First-principles data

La2TiO5 (Pnma), +1.6% uniaxial strain along [100] / r²SCANh / calculated minimum direct band gap: 4.876 eV
Hf1 O6 Sc2 Sr1 (#155) / r²SCAN / calculated minimum direct band gap: 3.485 eV
C1 Si1 (#187), uniaxial [1-100] strain of +2% / HSE06 / calculated minimum direct band gap: 2.642 eV [measured: unstrained C1 Si1 (cubic, F-43m): smallest direct gap 6.0 eV (300 K)]
ordered Y3Sc0.5In0.5N4 (#12) / LDA / calculated minimum direct band gap: 0.664 eV
ordered Hf0.25Zr0.25Ti0.5O2 (#21), uniaxial [001] strain of -0.8% / PBE / calculated minimum direct band gap: 2.216 eV
CsGeI3 (R3m), -0.5% biaxial strain in the (11-20) plane / PBEsol / calculated minimum direct band gap: 0.720 eV [measured: unstrained CsGeI3 (R3m): band gap 1.6 eV]
Li8 O6 Zr1 (#148) / PBE / calculated minimum direct band gap: 5.047 eV
ordered MoS0.5Se1.5 (#156), -0.75% (0001) biaxial strain / GW (G₀W₀@PBE) / calculated minimum direct band gap: 1.752 eV